{"formula": "NaHgP", "sg": "P63mc", "xc": "DFT-PBEsol", "G_VRH [GPa]": 12.78, "VRH Young's modulus [GPa]": 33.96, "C11 [GPa]": 95.63, "C12 [GPa]": 48.76, "C13 [GPa]": 5.75, "C33 [GPa]": 37.74}
{"formula": "rhombohedral Y3InN4", "sg": "R-3m", "case": "(0001)-plane biaxial strain: +2.4%, cell clamped out of plane", "xc": "DFT-PBE", "theoretical E_gap [eV]": 1.00}
{"formula": "trigonal AuSbSn2", "sg": "P-3m1", "xc": "r2SCAN+rVV10", "density of states within about 0.2 eV of the Fermi energy [states/eV per atom]": 0.445}
{"formula": "monoclinic GaAlS3", "sg": "Cm", "xc": "WC", "remark": "doubtful: it includes the strain energy of another functional's geometry", "ΔHf [eV per atom]": -0.85}
{"formula": "cubic KH", "sg": "Fm-3m", "xc": "DFT-PBEsol", "theoretical E_gap [eV]": 3.25}
{"formula": "orthorhombic HfSnZr2O6Se2", "sg": "Fmm2", "xc": "DFT-PBEsol", "theoretical E_gap [eV]": 1.27}
{"formula": "dhcp Pd", "sg": "P63/mmc", "xc": "revPBE+SOC", "density of states within about 0.2 eV of the Fermi energy [states/eV per atom]": 2.166, "average Fermi velocity [10⁵ m/s]": 2.235}
{"formula": "trigonal InGa4AlSb6", "sg": "P3m1", "xc": "SevenNet-l3i5 (machine-learned potential)", "G_VRH [GPa]": 16.31, "VRH Young's modulus [GPa]": 42.05, "C11 [GPa]": 56.18, "C12 [GPa]": 23.15, "C13 [GPa]": 19.05, "C33 [GPa]": 64.50}
{"formula": "hexagonal MgIr6Ga6", "sg": "P6/mmm", "case": "P = 4 GPa", "xc": "DFT (LDA)", "density of states within about 0.4 eV of the Fermi energy [states/eV per atom]": 0.611}
{"formula": "trigonal Ga3PAs2", "sg": "P3m1", "xc": "GW (G0W0@PBE)", "theoretical minimum direct band gap [eV]": 1.320}
{"formula": "Si3C5", "sg": "P-43m", "case": "-1.5% biaxial strain in the (001) plane", "xc": "GFN1-xTB (tight binding)", "remark": "without LO-TO splitting", "maximum zone-center phonon frequency (no LO-TO splitting) [cm⁻¹]": 849}
{"formula": "cubic Tm3Ni6Al2", "sg": "Im-3m", "xc": "DFT-PBE", "mean atomic volume [A^3/atom]": 15.7}
{"formula": "Hf5C3Si2", "sg": "C2/m", "case": "at 3 GPa", "xc": "DFT-PBEsol", "density of states within about 0.2 eV of the Fermi energy [states/eV per atom]": 0.253}
{"formula": "orthorhombic Bi2S3", "sg": "Pnma", "case": "-2% uniaxial deformation along [010]", "xc": "PBE+D3(BJ)", "electron effective mass m* [m₀]": 0.46, "experiment": "Bi2S3 (Pnma): electron mass = 0.76 m_e (polycrystal, 3.4e+19 carriers per cm³, 295 K)"}
{"formula": "MgB2TiO6", "sg": "R-3", "xc": "DFT-PBEsol", "remark": "doubtful", "direction-averaged hole mass mh (harmonic mean) [m₀]": 1.861}
{"formula": "TiO2(B)", "sg": "C2/m", "case": "+3.6% uniaxial deformation along [010]", "xc": "GLLB-SC", "electron effective mass m* [m₀]": 3.18, "experiment": "unstrained TiO2 (anatase, I41/amd): electron mass = 1 m_e (single crystal)"}
{"formula": "alpha-cristobalite SiO2", "sg": "P41212", "xc": "DFT-PBEsol", "mean atomic volume [A^3/atom]": 14.7, "experiment": "volume = 14.27 Å³/atom (diffraction)"}
{"formula": "rhombohedral Li2TaNbO6", "sg": "R-3", "case": "-1.5% uniaxial deformation along [11-20]", "xc": "DFT-PBEsol", "unit cell dimension a [Å]": 5.154, "c-axis lattice parameter [Å]": 13.79, "ρ_calc [g cm⁻³]": 6.077, "mean distance to the closest neighbouring atom [Å]": 1.971, "min. Nb–1NN distance [Å]": 1.971, "longest Nb–neighbour distance in the first coordination sphere [Å]": 1.982}
{"formula": "trigonal MgCdHgSe3", "sg": "P3m1", "xc": "DFT-r2SCAN", "ΔHf [eV per atom]": -0.82}
{"formula": "Ag2H2OSe", "sg": "Pm", "case": "+4.5% shear strain between [010] and [100]", "xc": "HSE06+D3(BJ)", "remark": "doubtful: the step to a band edge, which was taken from another method's bands, may not hold here", "theoretical minimum direct band gap [eV]": 0.716}
{"formula": "8H-ZnS", "sg": "P63mc", "xc": "PBE+U", "theoretical E_gap [eV]": 2.58, "experiment": "band gap = 3.83 eV (8H)"}
{"formula": "ErFe3C3", "sg": "P63/mmc", "xc": "DFT-PBE", "ΔHf [eV per atom]": -0.03}
{"formula": "rhombohedral Au5Zn", "sg": "R32", "xc": "PET-OMat-S (machine-learned potential)", "C44 [GPa]": 18.82}
{"formula": "Ru4NiSi10", "sg": "I4/m", "xc": "MACE-MPA-0 (machine-learned potential)", "lowest q = 0 optical phonon frequency ν_opt (minus sign if imaginary) [cm⁻¹]": 117.2}